First-principles data

We ran DFT-LDA on w-BN and found that its computed direct band gap is 8.336 eV. As measured, BN (hexagonal layered, P63/mmc) has a smallest direct gap of 6.36 eV (film, 300 K, photocurrent excitation spectroscopy).

We ran r2SCAN meta-GGA on HfZr2O6 (Immm) (at 12 GPa) and found that its computed direct band gap is 4.313 eV.

We ran HSE06@PBE on CaHF (F-43m) and found that its computed direct band gap is 6.688 eV.

When rock-salt RbCl (Fm-3m) is calculated with GLLB-SC, the computed direct band gap is 9.762 eV. In experiments on RbCl (Fm-3m), the band gap is 8.3 eV.

When β-CuCl is calculated with TPSS, the computed direct band gap is 0.737 eV. When CuCl (sphalerite, F-43m) is measured, the band gap is 3.4 eV (4.2 K, direct).

When Cs2FBr (Fm-3m) is calculated with GGA-PBE, the computed direct band gap is 4.967 eV.

When GaAl4P5 (R3m) is calculated with GGA-PBEsol, the computed direct band gap is 2.097 eV.

When SnGeO4 (Cmmm) (+1.5% uniaxial strain along [001]) is calculated with HSEsol, the computed direct band gap is 2.628 eV.